Simulation summary

* CuTaS3 (Pnma): HSE06+D3 calculated minimum direct band gap 1.16 eV, crystallographic density D_x 6.05 g/cm^3, energy relative to competing phases 18 meV per atom [experimental value: optical gap = 1.0 eV (roughly, at an unstated temperature, by diffuse reflectance, on a powder)]
* MgAuSb (F-43m): G₀W₀@r2SCAN inelastic lifetime τ of 2 eV electrons in the G0W0 approximation 12.9 fs, G0W0 electron inelastic mean free path at 2 eV 10.8 nm, G0W0 electron inelastic mean free path at 5 eV 3.0 nm, G0W0 hole lifetime at 2 eV 14.9 fs, G0W0 hole inelastic mean free path at 2 eV 13.5 nm